1. Mo2SSe2Te (R3m): LDA computed direct band gap 0.742 eV
2. ordered Ga2Se1.5Te1.5 (Cm): HSE06+D3 computed direct band gap 1.236 eV
3. Ca1 F6 Ge1 (R-3), with the lattice vectors of SrGeF6: r2SCAN computed direct band gap 7.371 eV
4. Al1 B4 N5 (Imm2), under biaxial strain of +1% in the (001) plane: TASK computed direct band gap 4.430 eV
5. ordered Mg0.2Zn0.8Se0.4Te0.6 (I-4m2): HISS computed direct band gap 2.506 eV
6. NaCl-type sodium bromide, +1.12% [110]/[001] shear strain: HSE06 computed direct band gap 5.317 eV, strain energy Es 0.108 meV atom⁻¹, shearing stress (τ) 0.115 GPa; vs experimental value: unstrained NaBr (rock-salt, Fm-3m): band gap 7.5 eV (approximate)
7. Ca6 O8 Sn1 (Fm-3m), pressurized to 1.5 GPa: TPSSh computed direct band gap 4.515 eV
8. Ca2 Sb2 Sr1 (P-3m1): GLLB-SC computed direct band gap 3.064 eV
9. Br1 Cl1 I1 Li3 (Cc), under biaxial strain of +0.75% in the (100) plane: GW (G0W0 from r²SCAN) computed direct band gap 7.019 eV
10. YTlTe2 (R-3m): HISS computed direct band gap 2.277 eV
11. sodium gallate (I-42d), -3% (100) biaxial strain, out-of-plane dimension fixed: HSE06 computed direct band gap 4.705 eV
12. Ag1 Ca1 S1 Se2 Y1 (Cmcm): HSE06 computed direct band gap 2.651 eV
13. Be1 Cd2 S2 Se1 (I-4m2): PBEsol computed direct band gap 1.256 eV
14. In2Ga2AlN5 (Imm2): HSE06 computed direct band gap 1.796 eV
15. Mg1 Se3 Sr2 (P-3m1), with the lattice vectors of Sr2MgS3: DD-r²SCANH computed direct band gap 4.300 eV
16. 3R-copper aluminum oxide, under biaxial strain of +1% in the (10-10) plane: r²SCAN-L computed direct band gap 2.708 eV
17. MgSiO3 post-perovskite (Cmcm), +1.12% shear strain between [010] and [100]: PBEsol+D3(BJ) computed direct band gap 5.053 eV; vs experimental value: unstrained MgSiO3 (enstatite, Pbca): band gap 8.8 eV (300 K, normal-incidence specular reflectance)
18. Li2LuAlO4 (I-42m): HSE06 computed direct band gap 6.678 eV
19. NaCaLaBr6 (P3): r²SCAN+SOC computed direct band gap 3.456 eV
20. bismuth selenobromide (P63mc): HSE06+D3 computed direct band gap 2.037 eV; vs experimental value: BiSeBr (Pnma): smallest direct gap 1.54 eV (film, room-temperature photoluminescence peak)
21. Ba4 Bi2 O1 (I4mm): PBEsol computed direct band gap 0.486 eV
22. magnesium telluride (P42/mnm): PBEsol computed direct band gap 2.345 eV; vs experimental value: MgTe (F-43m): band gap 3.6 eV
23. GaScIn2N4 (Cm), +1% biaxial strain in the (100) plane: LDA computed direct band gap 1.437 eV
24. Ge1 K1 Sb1 (R3m): r²SCAN50 computed direct band gap 2.657 eV